First-principles data

We ran r²SCAN on tetragonal MgRh2NiC (space group P4/mmm, no. 123) (remark: without LO-TO splitting) and found that its top zone-centre optical mode is 531 cm⁻¹.

We ran MACE-MPA-0+D3(BJ) (machine-learned potential) on orthorhombic K2Na2TiTe4 (space group C222, no. 21) (+2% biaxial strain parallel to (100)) and found that its mean atomic volume is 38 Å³ per atom.

When cubic Ti3TaC (space group Pm-3m, no. 221) is calculated with LDA+SOC, the enthalpy of formation is -0.3 eV atom⁻¹.

When B20 nickel monosilicide is calculated with BEEF-vdW (remark: without LO-TO splitting), the top zone-centre optical mode is 372 cm⁻¹. When NiSi (Pnma) is measured, the highest zone-centre phonon is 398 cm⁻¹ (film, Raman scattering at room temperature).

When tetragonal CoPt5 (space group P4/mmm, no. 123) is calculated with PBEsol, the elastic modulus C13 is 218.8 GPa, the elastic modulus C33 is 353.5 GPa, the elastic modulus C44 is 86.62 GPa, the maximum site-projected spin moment is 1.974 μB, the Hill-averaged Poisson ratio is 0.358 and the polycrystalline longitudinal sound velocity is 4.419 km/s.

When cubic Zr3InB (space group Pm-3m, no. 221) is calculated with HSE06, the Hill-averaged Poisson ratio is 0.200, the polycrystalline longitudinal sound velocity is 6.105 km/s, the transverse elastic wave velocity in the polycrystal is 3.738 km/s and the Debye temperature (elastic) is 452.3 K.

When tetragonal LaMg2Si2 (space group I4/mmm, no. 139) is calculated with WC (remark: doubtful: it includes the strain energy of another functional's geometry), the enthalpy of formation is -0.5 eV atom⁻¹.

When tetragonal NbCoIrSi2 (space group I-4m2, no. 119) is calculated with HSE12, the mean atomic volume is 14 Å³ per atom.

We ran vdW-DF3-opt2 on trigonal Cd2SCl2 (space group P-3m1, no. 164) and found that its enthalpy of formation is -1.0 eV atom⁻¹.

When tetragonal MgGeN2 (magnesium germanium nitride) (space group I-42d, no. 122) is calculated with PBEsol, the conduction-band effective mass is 0.23 m₀.

We ran MS0 on orthorhombic Pt5Pd (space group Cmmm, no. 65) and found that its DOS within ~0.2 eV of EF is 1.643 states/eV per atom.

When trigonal MoCo2Au2 (space group P-3m1, no. 164) is calculated with LAK, the net spin moment is 0.8 μ_B/atom.

When trigonal MgThI6 (space group P-31m, no. 162) is calculated with r²SCAN+rVV10, the harmonic mean of the directional hole effective masses is 1.221 m₀.

When cubic KLiRbIrH6 (space group F-43m, no. 216) is calculated with LDA (remark: without LO-TO splitting), the top zone-centre optical mode is 2257 cm⁻¹.

When chalcopyrite silver aluminum ditelluride is calculated with PET-OMat-S (machine-learned potential), the mean atomic volume is 31 Å³ per atom. Experiment gives it a volume of 29.31 Å³/atom (diffraction).

When Mg2HgZn2Se5 (space group R3m) (+1% uniaxial strain along [11-20]) is calculated with HSE06 (remark: without LO-TO splitting), the top zone-centre optical mode is 321 cm⁻¹.

When tetragonal Zr2InSn (space group P4/mmm, no. 123) is calculated with r²SCAN+SOC, the DOS within ~0.2 eV of EF is 0.483 states/eV per atom and the avg. Fermi velocity vF is 5.583 10⁵ m/s.

When L12 MnNi3 (space group Pm-3m) (-2% uniaxial strain along [110]) is calculated with r²SCAN, the net spin moment is 1.4 μ_B/atom. Measurements on unstrained MnNi3 (Pm-3m) find a saturation moment per atom of 1.015 μB (ordered, annealed 3 weeks at 470 C, extrapolated to infinite field and 0 K, specific magnetization).

When La2InGe (space group Fm-3m) is calculated with PBEsol, the DOS within ~0.2 eV of EF is 0.834 states/eV per atom, the avg. Fermi velocity vF is 4.085 10⁵ m/s, the intraband plasma frequency ωp (isotropic average) is 4.236 eV and the ρ × λ (directional average) is 15.62 10⁻¹⁶ Ω m².

We ran OFR2 on trigonal MoAlN2 (space group P3m1, no. 156) and found that its DOS within ~0.2 eV of EF is 0.742 states/eV per atom and its avg. Fermi velocity vF is 2.332 10⁵ m/s.

We ran GAM on CdI2-type vanadium(II) iodide (space group P-3m1, no. 164) (-1.5% [1-100] uniaxial strain) and found that its maximum site-projected spin moment is 2.800 μB.

When Na2PtI6 (space group R-3) (+1.5% uniaxial strain along [11-20]) is calculated with rVV10, the lowest zone-center optical phonon frequency (negative if imaginary) is 36.38 cm⁻¹.

When Cs3At2IBr3Cl3 (space group Cm) is calculated with r²SCAN+D3(BJ)-ATM, the conduction-band effective mass is 1.03 m₀.

We ran vdW-DF2 on trigonal CaAg2Se2 (space group P-3m1, no. 164) and found that its B0 is 44 GPa.